Simulation summary

crystal, symmetry, system, theory, remark, average volume per atom [Å³ per atom], experiment
Pb2CGe, R3m, -, PBEsol, -, 24.7, -
hcp Re, P63/mmc, +1% biaxial strain in the (11-20) plane, PET-OMat-S (machine-learned potential), -, 15.2, unstrained Re (P63/mmc): volume 14.71 Å³/atom (diffraction)
Fe2CoNi2, I4mm, -, MEAM (force field), -, 11.3, -
orthorhombic B4N3As, Amm2, -, GFN1-xTB (tight binding), doubtful: it relaxed to a cell whose proportions differ from the given one's by over 8%, 10.4, -
rhombohedral LiNbS3, R-3c, 16 GPa, PET-OMAD-S (machine-learned potential), -, 16.3, -
orthorhombic Na3MnP2, Ibam, -, PBE, -, 21.7, -
rhombohedral BiFeO3, -, 10 GPa, r2SCAN, -, 11.6, "BiFeO3 (R3c) at ambient pressure: volume 12.47 Å³/atom (295 K, diffraction)"
CoZnTe2, P-3m1, +1.5% uniaxial strain along [11-20], PET-OMat-S (machine-learned potential), -, 20.6, -
trigonal WTaSe3Te, P3m1, -1.6% uniaxial strain parallel to [11-20], LDA, -, 21.1, -
rhombohedral MgZnSnGeO6, R3, -, PBEsol, -, 10.7, -
orthorhombic WGeSi, Cmcm, -0.8% uniaxial strain parallel to [100], PET-OMAD-S (machine-learned potential), -, 14.1, -
tetragonal IrO2, P42/mnm, -2% equibiaxial strain in (110), PET-MAD-S 1.6 (machine-learned potential), -, 10.3, unstrained IrO2 (P42/mnm): volume 10.68 Å³/atom (diffraction)
monoclinic TaNbTe5, Pm, 4 GPa, PET-OMAD-S (machine-learned potential), doubtful, 32.1, -
orthorhombic FeCoPtNi, Pmmm, +0.75% uniaxial strain parallel to [010], PBEsol, -, 12.0, -
tetragonal SnO2, P41212, 6 GPa, PET-OMAD-S (machine-learned potential), -, 11.8, SnO2 (P42/mnm) at ambient pressure: volume 11.97 Å³/atom (diffraction)
hexagonal Pd6InBBi, P-6, -, PBEsol, -, 15.4, -